{"formula": "KPtAsS2", "sg": "P21, #4", "xc": "rev-vdW-DF2", "mass per unit volume [g/cc]": 5.08, "energy above the lowest-energy combination of other phases [meV/atom]": 17}
{"formula": "Na2ZnGeO4", "sg": "Pc", "lab value": "volume = 13.26 Å³/atom (diffraction)", "xc": "hybrid DFT (HSE06)", "volume per atom [Å³/atom]": 13.4}
{"formula": "TaGeSi", "sg": "P6122", "case": "interstitial H", "xc": "DFT (r2SCAN)", "E_b of one added H atom [eV]": -0.95, "V(host + one H atom) − V(host) [Å3]": 3.5, "net spin moment change of the simulation cell after inserting one hydrogen atom [μB]": 0.00}
{"formula": "AlGeTe", "sg": "R-3m, #166", "xc": "r²SCAN+D4", "mass per unit volume [g/cc]": 4.44, "energy above the lowest-energy combination of other phases [meV/atom]": -35}